DFT results

compound  space group  case  experiment  functional  remark  result
zero-dimensional perovskite Cs4PbBr6  R-3c  -  optical gap = 3.6 eV (powder, 295 K, diffuse reflectance)  r2SCANh  -  calculated largest eigenvalue gap in the neighborhood of the Fermi level 4.853 eV; calculated energy gap between occupied and unoccupied states 4.853 eV
stannite-type Cu2ZnSiTe4  -  -  band gap = 1.47 eV (tetragonal)  DD-RSH-CAM  -  calculated largest eigenvalue gap in the neighborhood of the Fermi level 1.188 eV; calculated energy gap between occupied and unoccupied states 1.188 eV
ordered In0.2Al0.8P  I-4m2, tetragonal  cadmium substituting for indium, sublattice concentration 1/5  -  HSE06  -  calculated largest eigenvalue gap in the neighborhood of the Fermi level 1.920 eV; calculated energy gap between occupied and unoccupied states 0.000 eV; net spin magnetization integrated over the cell 1 μB; maximum local spin moment 0.086 μB
ordered In0.5Al0.5P0.5As0.5  Pmn21, orthorhombic  tin substituting for indium, x_Sn = 12.5%  -  r²SCAN  -  calculated largest eigenvalue gap in the neighborhood of the Fermi level 1.412 eV; calculated energy gap between occupied and unoccupied states 0.000 eV
BiTe2Br4  P-1, triclinic  iodine substituting for tellurium (site 2 of 2), sublattice concentration 1/8  -  r2SCAN+rVV10  -  calculated largest eigenvalue gap in the neighborhood of the Fermi level 0.534 eV; calculated energy gap between occupied and unoccupied states 0.315 eV
NaGaTe2  I-42d, tetragonal  silicon substituting for gallium, sublattice concentration 1/8  -  r2SCANh  -  calculated largest eigenvalue gap in the neighborhood of the Fermi level 1.319 eV; calculated energy gap between occupied and unoccupied states 0.622 eV; net spin magnetization integrated over the cell 1 μB; maximum local spin moment 0.158 μB
delafossite ScCuO2  R-3m, rhombohedral  lithium substituting for copper, sublattice concentration 1/7  undoped ScCuO2 (3-layer polytype, R-3m): optical gap = 3.88 eV (powder, UV-vis absorption spectra)  DSH  -  calculated largest eigenvalue gap in the neighborhood of the Fermi level 4.683 eV; calculated energy gap between occupied and unoccupied states 4.683 eV
KIBr6  P-1  neutral H interstitial, 24-atom cell  -  r²SCAN  -  calculated largest eigenvalue gap in the neighborhood of the Fermi level 0.937 eV; calculated energy gap between occupied and unoccupied states 0.937 eV
Cd7HgS4Se4  P1  neutral Se vacancy (site 2 of 4), 32-atom cell  -  HSEsol  -  calculated largest eigenvalue gap in the neighborhood of the Fermi level 1.688 eV; calculated energy gap between occupied and unoccupied states 1.688 eV
In5Al2As6Sb  Cm, monoclinic  -  -  HSE06  -  calculated largest eigenvalue gap in the neighborhood of the Fermi level 0.527 eV; calculated energy gap between occupied and unoccupied states 0.527 eV
CaMn2Bi2  P-3m1, trigonal  neutral missing manganese atom, cell size N_atoms = 30  -  HSE06  doubtful: the moment doesn't fit the electron count, so bands are partly filled on this k-mesh  calculated largest eigenvalue gap in the neighborhood of the Fermi level 0.430 eV; calculated energy gap between occupied and unoccupied states 0.000 eV; net spin magnetization integrated over the cell 4.502 μB; maximum local spin moment 4.440 μB
NbSeI3  C2/c  Sb substituting for Se, 1 in 8  -  MS-PBEl  -  calculated largest eigenvalue gap in the neighborhood of the Fermi level 0.379 eV; calculated energy gap between occupied and unoccupied states 0.379 eV
CaSe2O5  C2/c, monoclinic  neutral copper in an interstitial position, cell size N_atoms = 32  -  HSE06  -  calculated largest eigenvalue gap in the neighborhood of the Fermi level 2.296 eV; calculated energy gap between occupied and unoccupied states 2.296 eV; net spin magnetization integrated over the cell 1 μB
H3OBr  -  neutral missing oxygen atom in a sheet, cell size N_atoms = 35  -  HISS  -  calculated largest eigenvalue gap in the neighborhood of the Fermi level 6.658 eV; calculated energy gap between occupied and unoccupied states 6.658 eV
In2Si2O7  C2/m  W substituting for Si, 25% W  -  PBEsol  doubtful: the moment doesn't fit the electron count, so bands are partly filled on this k-mesh  calculated largest eigenvalue gap in the neighborhood of the Fermi level 2.255 eV; calculated energy gap between occupied and unoccupied states 0.000 eV
Tl2AlF5  Cmcm, orthorhombic  lead substituting for thallium, sublattice concentration 1/8  -  HSE06  -  calculated largest eigenvalue gap in the neighborhood of the Fermi level 3.349 eV; calculated energy gap between occupied and unoccupied states 1.239 eV; net spin magnetization integrated over the cell 1 μB; maximum local spin moment 0.186 μB